First-principles data

GGA-PBEsol predicts that Cd2 Hg2 S3 Se1 in Pmm2 has a formation energy of -0.39 eV per atom.
HSEsol gives cubic lanthanum dihydride a volume of 14.7 Å³ per atom. Experimentally, LaH2 (Fm-3m) has a volume of 15.17 Å³/atom (diffraction).
GGA-PBEsol predicts that Al7 As6 P1 in R3m ((0001) biaxial strain, ε = -1%) has a volume of 22.2 Å³ per atom.
r2SCAN+D3(BJ)+SOC predicts that Fr1 K1 Na1 Sb1 in P-3m1 has a volume of 41.9 Å³ per atom.
SevenNet-l3i5 (machine-learned potential) predicts that Al1 Nb1 O6 Sr2 in P4/mmm (P4/mmm ordering, 33% unlike pairs) has a volume of 12.5 Å³ per atom.
r²SCAN predicts that Co3 Cu2 Nb4 Ni3 in Pm has a volume of 12.8 Å³ per atom.
HSE06 gives Bi1 Ge2 Sc1 Te5 in P3m1 a calculated minimum direct band gap of 1.005 eV and a reciprocal of the direction-averaged inverse hole effective mass of 0.222 m₀.
r²SCAN predicts that Ga1 N8 Sc1 Y6 in P2/m has a smallest first-neighbour distance of scandium of 2.293 Å and a maximum first-shell bond length around scandium of 2.361 Å.
HSE06+D3 predicts that CH4N2O in Pnma has a calculated VBM–CBM gap of 6.90 eV.
LDA predicts that Cd1 Ge1 In1 Te4 Tl1 in I222 (same cell size and shape as TlInCdGeSe4) has a DOS within ~0.2 eV of EF of 0.142 states/eV per atom.
GGA-PBEsol gives Ba2 Br2 F1 H1 in P-4m2 a static dielectric constant κ of 9.1.
GGA-PBEsol gives Mg1 Mn2 S2 Se4 Zn3 in Cm (same cell size and shape as MgZn3Cd2S2Se4) a magnetization M of 0.83 μB/atom.
PET-MAD-S 1.6 (machine-learned potential) gives Y5Sn3N8 in R-3m a c44 of 97.99 GPa, a ν_VRH of 0.183, a polycrystalline longitudinal sound velocity of 6.253 km/s, a transverse acoustic velocity vT in polycrystalline form of 3.893 km/s and a Debye characteristic temperature from elastic data of 525.9 K.
r²SCAN predicts that Pt2Si3 in P63/mmc (+3% biaxial strain in the (10-10) plane) (remark: doubtful) has a strain energy Es of 23.13 meV/atom.
r²SCAN predicts that In3 Ni2 in P-3m1 (uniaxial [0001] strain of +2.4%, laterally clamped) has a ⟨dNN⟩ of 2.660 Å, a smallest first-neighbour distance of indium of 2.643 Å and a maximum first-shell bond length around indium of 3.171 Å.
optB88-vdW predicts that Mo8Ni in I4/mmm has a calculated VBM–CBM gap of 0.00 eV.
r²SCAN gives Au6InSn in P-6m2 a volume of 18.8 Å³ per atom.
r²SCAN predicts that O6 Ru1 Ti2 in P312 (same cell size and shape as TaTi2O6) has a magnetization M of 0.22 μB/atom.
mBEEF predicts that AuSi4Sb2 in C2/m (+2% biaxial strain in the (001) plane) has a calculated VBM–CBM gap of 0.00 eV.
r²SCAN gives Ag3 Co3 W2 in Amm2 (strained +0.75% in shear between [100] and [001]) a calculated VBM–CBM gap of 0.00 eV.
MS-B86bl gives neptunium disilicide in C2/c a magnetization M of 0.00 μB/atom.
GGA-PBEsol predicts that Cr2 Hf3 Si4 Ti1 in Amm2 (+1% [100] uniaxial strain) has a DOS within ~0.2 eV of EF of 0.527 states/eV per atom, a strain energy Es of 0.933 meV/atom and a tension-positive uniaxial stress of 1.943 GPa.
LDA gives ordered HgS0.25Se0.75 in C2/m a DOS within ~0.2 eV of EF of 0.489 states/eV per atom.
DD-r2SCANH gives C7H10O5 in P21 a calculated minimum direct band gap of 9.317 eV.